DFT results

Within PBE, a thin film exposing the (0001) face of ScHf3 (about 10 Å thick, with Ta for the outermost Hf) is found to have a mean distance to the nearest neighbour of 2.886 Å, a height between the outermost atoms of 8.185 Å and a distance from a replaced site to the nearest atom of the rest of the film of 2.856 Å.
A neutral O interstitial in α-Ga2O3 in R-3c (40-atom cell, Ga-rich) was studied in PBE (remark: doubtful: it includes the strain energy of another functional's geometry), where its formation energy equals 6.31 eV.
A neutral Al vacancy (site 2 of 2) in GaAl2BAs4 in Cm (32-atom cell, from the pure elements) was studied in LDA (remark: doubtful: it includes the strain energy of another functional's geometry), where its formation energy equals 2.88 eV.
elemental potassium in Im-3m, No. 229 was studied in PET-MAD-S 1.6 (machine-learned potential), where its volume equals 75.4 Å³ per atom. Experimentally, K (Im-3m) has a volume of 75.62 Å³/atom (diffraction).
Within HSE06@PBE, the (001) surface of NaH in Fm-3m (7.2 Å film) is found to have an electron affinity of 0.81 eV.
Within r2SCAN, Fe4B3(001) in C2/c, No. 15 (11.2 Å film) is found to have a density of states within about 0.2 eV of the Fermi level of 0.465 states/eV per atom, a spin polarisation near the Fermi level of -15.14 % and a largest spin moment on one atom of 2.764 μB.
Al substituting for Zn (site 3 of 4) in MgZn4O5 in R3m (1 in 12) was studied in PBEsol, where its calculated widest gap near the Fermi level equals 0.652 eV and its calculated gap between filled and empty levels equals 0.000 eV. Experiment gives Zn0.8Mg0.2O (alloy, wurtzite, P63mc) an optical gap of 3.75 eV (film, 300 K, nominal composition, Mg fraction 0.1725 by EDX, Tauc plot of absorption).
Within r2SCAN, V_Ga (q = 0) in calcite-type gallium orthoborate (40-atom cell, from the pure elements) is found to have a formation energy of 11.02 eV.
Within PBEsol, the (100) surface of Li2VAlO4 in Pmmn (4.0 Å film) is found to have a net magnetic moment of 0.25 μB per atom.
Within PBE, MgHf2O5 in Cmcm, No. 63 is found to have a volume of 13.4 Å³ per atom.
ScHfSi(10-10) in P6_3/mmc, No. 194 (8.1 Å film) was studied in PBE, where its density of states within about 0.2 eV of the Fermi level equals 1.032 states/eV per atom.
Within PBE, Fe_Co (6-fold site) in Ti4Co7Ge6 in Im-3m, No. 229 (1 in 14) is found to have a density of states within about 0.4 eV of the Fermi level of 0.647 states/eV per atom.